formula & space group & system & functional & result & experiment \\
\hline
zinc oxide (ZnO) & Pbca & - & DFT-PBEsol & calculated largest energy gap near the Fermi level 0.741 eV; calculated energy gap between occupied and unoccupied states 0.741 eV & ZnO (P63mc): band gap 3.37 eV (powder, 10 K, photoluminescence) \\
half-Heusler TaCoSn & F-43m & Hf substituting for Ta, 1 in 8 & DFT-PBEsol & energy of substitution -0.24 eV & - \\